First-principles data

Compound  Symmetry  Functional  V/N [Å3/atom]  observed
FeCo2Sn3  Pmma  r²SCAN  18  -
rhombohedral Ag₆IrF₁₂  R3̄  r²SCAN  15  -
pyrochlore Cd₂Ru₂O₇  -  r²SCAN  12  -
orthorhombic Dy₃MgIn  Cmcm  r²SCAN  28  -
orthorhombic ZrMnSi  Pnma  r²SCAN  16  -
orthorhombic Zr₃N₂  Immm  r²SCAN  15  -
Th3P4-type La₃Se₄  -  GGA-PBEsol  26  volume = 26.56 Å³/atom (diffraction)
triclinic Cr₈O₂₁  P1̄  r²SCAN+U  14  -
Pb3Mn5V2O16  P-3m1  r²SCAN+U  12  volume = 12.65 Å³/atom (diffraction)
orthorhombic VSCl  Pmmn  r²SCAN  21  -
triclinic LuWN₂  P1̄  r²SCAN+rVV10  11  -
tetragonal Ba₂SiO₄  I4/mmm  r²SCAN0  14  Ba2SiO4 (Pnma): volume = 15.84 Å³/atom (diffraction)